{"formula": "tetragonal Ga₃As₂Sb", "sg": "I4̄m2", "xc": "HSEsol", "computed band gap [eV]": 0.8}
{"formula": "cubic BaCaTi₂O₆", "sg": "Fm3̄m", "case": "+1.2% biaxial strain in the (001) plane", "xc": "GGA-PBEsol", "density [g/cm³]": 5.006, "mean distance to the nearest neighbour [Å]": 2.127, "shortest distance from Ba to its first shell of neighbours [Å]": 2.778, "longest distance from Ba to its first shell of neighbours [Å]": 2.805, "strain normal to the (001) plane [%]": -0.739}
{"formula": "LaTaO4", "sg": "Cmc21", "lab value": "a = 3.935, b = 14.757, c = 5.633 Å (diffraction, on the paper's own axes)", "xc": "GGA-PBE", "lattice constant a [Å]": 3.972, "lattice constant b [Å]": 14.99, "lattice constant c [Å]": 5.665, "density [g/cm³]": 7.557, "mean distance to the nearest neighbour [Å]": 2.040, "shortest distance from Ta to its first shell of neighbours [Å]": 1.926}
{"formula": "trigonal Ga₂CO", "sg": "P3m1", "case": "-1% uniaxial strain along [11-20]", "xc": "GGA-PBEsol", "mean transverse strain [%]": 0.329}
{"formula": "tetragonal Ni₁₅Al₄Ge", "sg": "P4/mmm", "case": "+0.75% shear strain between [110] and [001]", "xc": "GGA-PBEsol", "largest spin moment on one atom [μB]": 0.242, "energy relative to the unstrained cell [meV/atom]": 0.267, "shear stress [GPa]": 1.037}
{"formula": "rhombohedral Li₇NbO₆", "sg": "R3", "case": "+1% biaxial strain in the (10-10) plane", "xc": "PET-OMAD-S (machine-learned potential)", "energy relative to the unstrained cell [meV/atom]": 1.044, "mean in-plane stress, positive in tension [GPa]": 1.781}
{"formula": "hexagonal NbS (niobium monosulfide)", "sg": "P6̄m2", "lab value": "volume 15.55 Å³/atom (diffraction)", "xc": "r²SCAN", "volume [Å³/atom]": 16}
{"formula": "BiSbS₃", "case": "2D sheet", "xc": "LDA", "remark": "doubtful", "electron affinity [eV]": 5.4}
{"formula": "NaCoGe3O8", "sg": "Pc", "xc": "PBE+U", "energy of formation [eV/atom]": -1.9}
{"formula": "orthorhombic W₂In₂PC", "sg": "Amm2", "case": "on the lattice of W2In2BC", "xc": "GGA-PBEsol", "remark": "doubtful: the k-mesh, or the interpolation on it, may be too coarse", "density of states within about 0.2 eV of the Fermi level [states/eV per atom]": 0.457}
{"formula": "triclinic Na₅H₇Se₄O₁₈", "sg": "P1̄", "case": "+2.4% biaxial strain in the (010) plane", "xc": "GGA-PBEsol", "energy relative to the unstrained cell [meV/atom]": 1.682, "mean in-plane stress, positive in tension [GPa]": 1.180}
{"formula": "ZnS (zinc sulfide)", "case": "2D sheet", "xc": "GGA-PBE", "mean distance to the nearest neighbour [Å]": 2.245, "height between the outermost atoms [Å]": 0.000, "lattice constant a [Å]": 3.889, "mean distance from the Zn site to its 3 nearest neighbours [Å]": 2.245}
{"formula": "B11 ZrAg", "xc": "PET-MAD-S 1.6 (machine-learned potential)", "energy of formation [eV/atom]": -0.1}
{"formula": "AuLi", "sg": "Pm-3m", "case": "on the lattice of PdLi", "xc": "LDA", "remark": "doubtful", "mean Fermi velocity [10⁵ m/s]": 8.811}
{"formula": "wurtzite gallium antimonide", "lab value": "GaSb (P63mc): band gap 0.84 eV (nanostructure, monochromated valence EELS onset)", "xc": "HSE06@PBE", "computed band gap [eV]": 0.7}
{"formula": "trigonal WMoSe₃Te", "sg": "P3m1", "xc": "PET-OMat-S+D3(BJ) (machine-learned potential)", "remark": "without LO-TO splitting", "top optical phonon [cm-1]": 341}
{"formula": "CsAlSe2", "sg": "Fd-3m", "xc": "HSE06@PBE", "computed band gap [eV]": 1.5}
{"formula": "rhombohedral Cr₂OSe", "sg": "R3̄m", "xc": "PET-OMat-S (machine-learned potential)", "remark": "not the ground state; without LO-TO splitting", "top optical phonon [cm-1]": 297}
{"formula": "monoclinic In₂GaYN₄", "sg": "Pm", "case": "+1% uniaxial strain along [001]", "xc": "TASK", "remark": "doubtful", "hole mass (harmonic mean over directions) [m_e]": 1.786}
{"formula": "orthorhombic AuTe₂I", "sg": "Pmma", "lab value": "a = 12.579, b = 4.056, c = 4.741 Å (diffraction, on the paper's own axes)", "xc": "r²SCAN", "lattice constant a [Å]": 12.99, "lattice constant b [Å]": 4.091, "lattice constant c [Å]": 4.805, "density [g/cm³]": 7.531, "mean distance to the nearest neighbour [Å]": 2.892, "shortest distance from Au to its first shell of neighbours [Å]": 2.713}
{"formula": "orthorhombic In₂GaP₃", "sg": "Imm2", "case": "-2.4% uniaxial strain along [001]", "xc": "rSCAN", "computed smallest direct gap [eV]": 1.295}
{"formula": "PdNi", "sg": "P-6m2", "case": "-1.5% biaxial strain in the (10-10) plane", "xc": "AM05", "volume [Å³/atom]": 13}
{"formula": "hexagonal BaSrZr₂S₆", "sg": "P6̄m2", "xc": "PET-OMat-S (machine-learned potential)", "volume [Å³/atom]": 25}
{"formula": "tetragonal Cu₂MnSnTe₄", "sg": "I4̄2m", "xc": "GGA-PBEsol", "computed band gap [eV]": 0.0}